cubic NaLi2Bi (space group Fm-3m) | r2SCAN+rVV10 | net magnetization 0.00 Bohr magnetons per atom
monoclinic In2SiTe6 (space group C2/c) | r2SCAN+rVV10 | V/N 37.4 Å3/atom
Pb2Ti3O8 (space group Cm) | r²SCAN | formation energy per atom -2.68 eV atom⁻¹
CaPdIn2 (space group Cmcm) | phonons alone in r2SCAN, at 300 K | electron mean free path λ at 300 K (r2SCAN) 10.7 nm
tetragonal BiU2N2 (space group I4/mmm) | r²SCAN | flat-surface absorptance averaged over the solar spectrum 55 % | visible light transmission (VLT) at 200 nm film thickness 0.00 % | plasmonic figure of merit −ε′/ε″ at 555 nm 0.00 | R at 555 nm 45 %
hexagonal Tb10In3Bi3 (space group P-62m) | r²SCAN | mean imaginary relative permittivity ε″ due to interband transitions in the 800–2500 nm range 24.5 | mean absorption cross section per unit volume of a small sphere in water at wavelengths from 700 to 1350 nm 5.4 μm² per μm³ | mean absorption cross section per unit volume of a small sphere in water at wavelengths from 400 to 700 nm 17.0 μm² per μm³
BaAu3Cd2 (space group Pnma) | r²SCAN | frequency of the lowest-lying optical mode 23 cm-1 | highest Γ-point phonon frequency without LO–TO splitting 182 cm-1 | frequency of Ba vibrating in phase with its periodic images 67.9 cm-1
cubic Sc3AlO (space group Pm-3m), spin-orbit: if heavy | r²SCAN | ρph(300 K) along the best-conducting direction (r2SCAN, SOC-corrected where applicable) 31.47 μΩ cm | ratio of worst-direction to best-direction resistivity in r2SCAN, after any SOC correction 1.00 | phonon-limited resistivity at 77 K from the Ziman formula (r2SCAN, including any spin-orbit correction) 3.09 μΩ cm | phonon-limited TCR at 300 K 0.400 % per K | r2SCAN Drude scattering time τ of electrons at 300 K, including any SOC correction 11.2 fs | plasma energy ħω_p calculated with r2SCAN, including any SOC shift 3.73 eV
MgCd3Se4 (space group I-42m) | strained cells' levels (r2SCAN, without spin-orbit coupling) | conduction-band deformation potential 3.7 eV
monoclinic CuCdGaS3 (space group Cc) | HSE | theoretical Eg 1.75 eV
tetragonal K3Mn2F7 (space group I4/mmm) | harmonic phonons (r2SCAN+U, with PBEsol+U's Born charges) | softest zone-centre optic mode frequency (r²SCAN+U, negative when imaginary) 58 cm-1 | r2SCAN+U maximum zone-center phonon frequency without the nonanalytic correction 431 cm-1 | lowest phonon frequency at cell-doubling wave vectors (r2SCAN+U, negative if imaginary) -36 cm-1 | r2SCAN+U most negative phonon frequency (0 if no imaginary modes) -36 cm-1 | maximum phonon frequency ω_max calculated with r²SCAN+U 510 cm-1
orthorhombic Na2HgS2 (space group Pbca) | the Bethe-Salpeter equation (on r2SCAN's bands) | S1 exciton binding energy (BSE) 0.562 eV | splitting between the lowest singlet and the first non-dark singlet 0.000 meV | splitting between the lowest singlet and the lowest bright exciton 0.000 meV
rhombohedral Li2Nb5C3 (space group R-3m) | Meep, on r2SCAN+rVV10 | wire-grid polarisation extinction ratio for 193 nm light 23.0 dB | transmission of the wire grid at 193 nm 28 %
tetragonal LiCuIn2Se4 (space group I-4) | r²SCAN | bulk modulus 46 GPa
Ti3P (space group P42/n), (211) surface | r²SCAN | work function Φ 3.99 eV
hexagonal KZnSb (space group P-6m2) | r²SCAN | net magnetization 0.00 Bohr magnetons per atom
rhombohedral ZnAlAsS (space group R3m) | strained cells' stresses (r2SCAN+rVV10) | longitudinal modulus used as AMSET input 130 GPa
monoclinic TlV5Se8 (space group Cm) | r²SCAN | V/N 21.3 Å3/atom [experiment: TlV5Se8 (C2/m): volume 19.62 Å³/atom (diffraction)]
LiCa2Ga3 (space group Cm) | r2SCAN, for the best-conducting or the mean polarisation (remark: above a zero of ε1 at 1.18 eV that is too damped to count) | lowest plasmon energy ħω_p (highest-conductivity or averaged polarization) 12.49 eV
LuAuO2 (space group R-3m) | r²SCAN | formation energy per atom -2.42 eV atom⁻¹
tetragonal Zr3SiO8 (1 0 0) surface (space group I-42m) | r2SCAN+rVV10 | surface energy 1.74 J m⁻²
tetragonal Nb3Al2 (space group P4/mbm) | r²SCAN | theoretical density 6.46 g/cm3 | formation energy ΔEcp relative to the most competing phases 36 meV per atom | cohesive energy (E_coh) 5.63 eV atom⁻¹ | DOS at the Fermi level 0.37 per eV per atom
monoclinic CuInTeS (space group Cc) | HSE | formation energy per atom -0.51 eV atom⁻¹
hexagonal GaHf3N2 (space group P63/mmc) | r²SCAN | shear modulus 130 GPa | Young's modulus E 320 GPa